Computed values

WTaCuAl₅ (space group P4/mmm) was studied in MACE-MPA-0 (machine-learned potential), where its elastic constant C44 equals 108.0 GPa, its Poisson's ratio (Hill average) equals 0.309, its longitudinal speed of sound in a polycrystal equals 5.795 km/s, its transverse speed of sound in a polycrystal equals 3.047 km/s and its elastic Debye temperature equals 413.6 K.
Within r2SCANh, Al2AsP (space group P-4m2) (3 + 3 superlattice) is found to have a calculated band gap of 2.18 eV.
Within LDA, TiSiC2 (space group P3m1) (+2.25% uniaxial strain along [11-20]) (remark: doubtful: the k-points may have missed a band edge, or a crossing of bands) is found to have a hole mass (harmonic mean over directions) of 0.387 m_e.
rhombohedral BaTiO₃ (at 7.5 gigapascals) was studied in PW91, where its volume equals 12.6 Å³ per atom. In experiments on BaTiO3 (R3m) at ambient pressure, the volume is 12.83 Å³/atom (diffraction).